## In1 N3 Sc1 Y1 (P3m1, no. 156), neutral indium-on-yttrium antisite defect, 24-atom host supercell, chemical potentials taken from the elemental phases
PET-MAD-S 1.6 (machine-learned potential) results
formation energy: 4.0 eV

## TaAl3 (Pm-3m), Cu substituting for Al, 1 in 24
DFT (LDA) results
density of states within about 0.4 eV of the Fermi level: 0.555 states/eV per atom

## Al2 Ga2 O8 Si1 (Cm, no. 8), mercury on the aluminum site (6-fold site), 1 of 4 replaced
DFT-PBE results
calculated widest gap near the Fermi level: 1.474 eV
calculated gap between filled and empty levels: 0.000 eV

## karrooite (MgTi₂O₅), (001) surface plane, 5.0 Å thin film
DFT-r2SCAN results
ionization energy: 6.2 eV

## GeSi13 (R3m), neutral Si vacancy (site 3 of 13), 42-atom cell, Si-rich
MACE-MPA-0 (machine-learned potential) results
formation energy: 2.7 eV

## As2 Ba1 Cu2 (I4/mmm, no. 139), (100) surface plane, 8.4 Å thin film
rev-vdW-DF2 results
work function: 4.3 eV

## Al3 Cu1 (C2/m, no. 12)
DFT-PBEsol results
lattice constant a: 9.008 Å
lattice constant b: 2.787 Å
lattice constant c: 4.772 Å
density: 4.088 g/cm³
mean distance to the nearest neighbour: 2.648 Å
β of the conventional cell: 101.6 °

## ordered GaSe₀.₅S₀.₅ (P3m1, no. 156), freestanding sheet, 2-layer slab
HSE06@PBE results
calculated band gap: 2.5 eV

## La1 Si1 (Cmcm, no. 63), (100) surface plane, 9.2 Å thin film
DFT-r2SCAN results
remark: doubtful: it includes the strain energy of another functional's geometry
surface energy: 1.3 J/m²

## Al2CS (R3m), (11-20) surface, 10.4 Å film
DFT-HSE06 results
ionization energy: 5.3 eV

## Al1 Ga1 O3 (R3c, no. 161), (11-20) surface plane, 9.7 Å thin film
HSE06@PBE results
calculated smallest direct gap: 4.122 eV
experimental value: Al1 Ga1 O3 (alloy, R-3c): band gap = 6.45 eV (film, XPS energy-loss onset)

## Ag1 Bi1 In1 (Imm2, no. 44)
DFT-PBEsol results
volume: 24 Å³ per atom